Ga3Mo2S7 in P-6, #174 | HSE06 with spin-orbit coupling | band gap with spin-orbit coupling in HSE06: 1.95 eV | spin splitting at the valence edge in HSE06: 0.000 meV | linear coefficient of the valence edge's spin splitting in HSE06: 0.00 eV Å | share of Rashba's pattern in the valence edge's spins in HSE06: 0.00 % | spin splitting at the conduction edge in HSE06: 17 meV | valley splitting of the valence edge in HSE06: 0.000 meV
BiO2 in Pna21, #33 | HSE06 with spin-orbit coupling | band gap with spin-orbit coupling in HSE06: 2.22 eV | spin splitting at the valence edge in HSE06: 0.000 meV | linear coefficient of the valence edge's spin splitting in HSE06: 0.03 eV Å | share of Rashba's pattern in the valence edge's spins in HSE06: 0.00 % | spin splitting at the conduction edge in HSE06: 0.000 meV | valley splitting of the valence edge in HSE06: 0.000 meV; vs experiment: BiO2 (C2/c): optical gap 2.0 eV (at an unstated temperature)
InAl2As3 in Cmc21, #36 | HSE06 with spin-orbit coupling | band gap with spin-orbit coupling in HSE06: 1.97 eV | split-off energy of the valence edge in HSE06: 0.348 eV | spin splitting at the valence edge in HSE06: 0.000 meV | linear coefficient of the valence edge's spin splitting in HSE06: 0.00 eV Å | share of Rashba's pattern in the valence edge's spins in HSE06: 0.00 % | spin splitting at the conduction edge in HSE06: 0.000 meV